DFT results

According to DFT (PBEsol), HgZnSe2 [R3m] has a wavenumber of the lowest-lying optical phonon at the Brillouin zone centre (negative if imaginary) of 31.03 1/cm, a mean phonon thermal conductivity κph at a temperature of 300 K of 1.946 W/m·K, a κ_lat ⊥ c at 300 K of 2.236 W/m·K and a mean κ_lat of the monoisotopic crystal at T = 300 K of 1.965 W/m·K.
At the r2SCAN+D3(BJ) level, VMoO5 [P4/n] shows a largest atomic spin magnetic moment of 0.723 Bohr magnetons. In the lab, it shows an ordered moment of 0.41 μB (for V, 2 K, neutron powder diffraction).
According to mTASK, YO2 [Immm] has a theoretical energy band gap of 5.18 eV.
At the PBEsol+D3 level, Rb3SbF6 [R3] shows a formation enthalpy of -2.80 eV/atom.
According to LAK, Ba2AgAuO4 [C2/m] (+2.25% shear strain between [100] and [001]) has a theoretical energy band gap of 1.16 eV.
At the vdW-DF level, TaW4Nb [Cmm2] (remark: doubtful: it includes the strain energy of another functional's geometry) shows a formation enthalpy of -0.01 eV/atom.
According to mBEEF, Sn2OFBr [Cmme] (+5.4% shear strain between [010] and [001]) has a strain energy of -3.226 meV per atom and a shear stress of 0.368 GPa.
At the DFT (PBEsol) level, SrO [P42/mnm] shows a theoretical energy band gap of 2.23 eV. When SrO (NaCl type, Fm-3m) is measured, the band gap is 6.0 eV (approximate).
According to DFT (PBEsol), Na3CuAgAuC6 [Cm] (remark: doubtful) has an average electronic part of the relative permittivity of 4.745 and a directionally averaged long-wavelength refractive index of 2.178.
According to OFR2, RhPt2Zn4 [I4/mmm] has a formation enthalpy of -0.45 eV/atom.
According to DFT (PBEsol), Cd2Hg2S3Te [Pc] has a mean atomic volume of 27.1 Å^3/atom.
According to SOGGA, NiCu3Al4 [P4/mmm] has a formation enthalpy of -0.32 eV/atom.
According to PET-OMat-S (machine-learned potential), TaCrN [P4/nmm] (on the lattice of ZrCrN) has a wavenumber of the lowest-lying optical phonon at the Brillouin zone centre (negative if imaginary) of 86.22 1/cm.
According to r2SCAN meta-GGA, Ga5Al3Sb4As4 [Amm2] (-3% uniaxial strain along [100]) has a theoretical Eg^dir of 0.440 eV.
At the HSE06 hybrid DFT level, Fe2CoIr6 [P-31m] shows a mean density of states in a window of roughly ±0.2 eV centred on EF of 0.520 states/eV per atom, a spin polarization near the Fermi level of -1.36 % and a largest atomic spin magnetic moment of 3.550 Bohr magnetons.
According to MS-B86bl, LuInV2O8 [I-4m2] has a mean atomic volume of 12.9 Å^3/atom.